DFT results

tetragonal NaGdTi2O6 (I-42m, #121); GGA-PBEsol; cell volume per atom: 11 Å^3/atom
trigonal CaH2O2 (P-3m1, #164), +1.5% (0001) biaxial strain, out-of-plane dimension fixed; PBE+D3(BJ) (remark: without LO-TO splitting); highest optical phonon frequency at Γ: 3717 cm^-1 [expt.: unstrained CaH2O2 (portlandite, P-3m1): highest zone-centre phonon 3640 cm⁻¹ (powder, FTIR transmittance in KBr pellet)]
rhombohedral BiInGa2O6 (R3, #146), +3.6% [1-100]/[0001] shear strain; GGA-PBEsol; strain energy: 2.637 meV/atom; shear component of the stress tensor: 1.912 GPa
Eu2CdZn (P4/mmm), at 3 GPa; GGA-PBEsol; dilatation ΔV/V: -6.233 %
rhombohedral PbSnAs2 (R3m, #160); rev-vdW-DF2; cell volume per atom: 34 Å^3/atom
ordered SnS0.25Se0.25Te0.5, freestanding sheet; DFT-LDA; average electron effective mass: 0.18 m₀
monoclinic ordered CuIn0.5Al0.5O2 (C2/m, #12), -1% uniaxial deformation along [100]; GGA-PBEsol (remark: doubtful); reciprocal of the direction-averaged inverse hole effective mass: 2.777 m₀; applied uniaxial stress (σ > 0 for tension): -3.165 GPa
MnZnSe2 (Cm); DFT-LDA; cell volume per atom: 22 Å^3/atom
orthorhombic TiMo (Cmmm, #65); PET-OMAD-S (machine-learned potential) (remark: without LO-TO splitting); highest optical phonon frequency at Γ: 235 cm^-1
tetragonal ordered Sc0.5Ga0.25Al0.25N (P4/mmm, #123); GGA-PBEsol; average electron effective mass: 0.29 m₀
orthorhombic HfNbTi2O8 (Cmm2, #35); GGA-PBEsol; lattice parameter along the a axis: 6.619 Å; b-axis lattice constant: 6.690 Å; cell parameter along the c axis: 6.079 Å; mass per unit volume: 6.108 g/cm³; nearest-neighbor distance averaged over all atoms: 1.978 Å; shortest center-to-vertex distance in the O coordination polyhedron: 1.935 Å
CdMgSSe (P3m1), +1.5% biaxial strain in the (11-20) plane; GGA-PBE; average electron effective mass: 0.16 m₀